First-principles data

We ran optB86b-vdW on Sn3Br2Cl4 (Amm2) and found that its density is 4.54 g/cm³ and its energy above competing phases is 23 meV/atom. When Ta2VRe3 (P6_3/mmc, no. 194) is calculated with r2SCAN, the magnetic moment is 0.00 μB/atom. We ran r²SCAN+U on LiFeSiO4 (I-4, no. 82) and found that its volume is 12.2 Å³/atom. We ran r2SCAN on Rb34Sr7S24 (P1, no. 1) and found that its magnetic moment is 0.00 μB/atom. When Cs2HgTe (Fm-3m, no. 225) is calculated with r²SCAN+rVV10, the density is 5.68 g/cm³, the energy above competing phases is 12 meV/atom and the cohesive energy is 2.14 eV/atom. We ran r2SCAN on IrSbAs (P2_1/c, no. 14) and found that its shear modulus is 98 GPa and its Young's modulus is 240 GPa. When KCrVF6 (P6_3mc, no. 186) is calculated with r²SCAN+U, the computed least direct gap is 2.43 eV. When WRhB3 (P6_3mc, no. 186) is calculated with r2SCAN, the magnetic moment is 0.00 μB/atom. When Ru2ZrIn (Fm-3m, no. 225) is calculated with PBEsol, harmonic, the lowest optical phonon at Γ (negative if imaginary) by PBEsol is 152 cm⁻¹, the highest phonon at Γ without the LO shift by PBEsol is 189 cm⁻¹, the lowest phonon among the waves that double the cell (negative if imaginary) by PBEsol is 90 cm⁻¹, the most imaginary phonon (negative, or 0 if there is none) by PBEsol is 0 cm⁻¹, the top of the phonon spectrum by PBEsol is 228 cm⁻¹ and the mean phonon frequency by PBEsol is 158 cm⁻¹. We ran r²SCAN+rVV10 on Ba2IrVS6 (P-3m1) and found that its largest atomic moment is 0.69 μB, its magnetisation is 0.00 T and its lead of parallel spins over the best other order is 6 meV per magnetic atom. When K3Ni6Ge2P4 (Cm, no. 8) is calculated with PBEsol, the magnetic moment is 0.00 μB/atom. We ran PBE on YNi2B2 (C2/c) and found that its bulk modulus is 163 GPa. We ran PBE on LaScS3 (Pnma, no. 62) and found that its volume is 21.7 Å³/atom. We ran HSE06 on Na2LiAl3P4 (P-4m2, no. 115) and found that its computed band gap is 0.17 eV. We ran r²SCAN fit to orders, Monte Carlo on BaMn2N2 (I4/mmm, no. 139) (transition: Néel) and found that its Néel temperature by the fit to orders is 1097 K. When La2CuTcO6 (P2_1/c, no. 14) is calculated with r²SCAN+rVV10, the formation energy is -2.63 eV/atom. When AgBiOS (P4/nmm) is calculated with DD-r²SCANH with spin-orbit coupling, the excess of the least direct gap over the band gap by DD-r2SCANH is 0.34 eV. We ran r²SCAN+U on Cs2MnVF6 (Pmma, no. 51) and found that its volume is 18.8 Å³/atom. We ran r²SCAN+U on LiCr2O4 (P4_122, no. 91) and found that its computed least direct gap is 1.30 eV. When Ti2InB2 (P-6m2) is calculated with PBE, the shear modulus is 118 GPa and the Young's modulus is 280 GPa. We ran r2SCAN on YFe8Ni4 (I4/mmm, no. 139) and found that its volume is 12.8 Å³/atom. When Rb2AgFeCl6 (I4/m, no. 87) is calculated with r²SCAN+U+rVV10, the formation energy is -1.51 eV/atom. We ran r²SCAN linear response, Monte Carlo on Rb4Ni3PtF12 (P4/mmm, no. 123) and found that its Néel temperature by linear response is 403 K. When Zr2AlSi2 (P4/mbm, no. 127) is calculated with r2SCAN, the magnetic moment is 0.00 μB/atom. When K2W3Mo3Se6 (P-6, no. 174) is calculated with HSE06, the computed band gap is 0.62 eV. When Li2H4S3 (C2, no. 5) is calculated with r2SCAN, the volume is 16.4 Å³/atom. We ran r²SCAN+U on Ca4Mn3PtO12 (P2_1/c, no. 14) and found that its largest atomic moment is 2.66 μB, its magnetisation is 0.16 T, its size of the spin polarisation at Fermi level is 62 % and its lead of parallel spins over the best other order is -4.6 meV per magnetic atom. Experimentally, La2O3 (Ia-3) has a volume of 18.62 Å³/atom (diffraction). We ran r2SCAN on La2O3 (R-3m) and found that its volume is 19.5 Å³/atom. We ran r2SCAN on CrNi6Si (P4/mmm, no. 123) and found that its formation energy is -0.17 eV/atom. We ran r²SCAN+rVV10 on TlRe3Se5 (P-1, no. 2) and found that its magnetic moment is 0.00 μB/atom. We ran DD-r²SCANH on Si4O7(OH)2 (P2_1, no. 4) and found that its excess of the least direct gap over the band gap by DD-r2SCANH is 0.03 eV. We ran r²SCAN+rVV10 on CoF2 (P-3m1) and found that its computed least direct gap is 1.86 eV.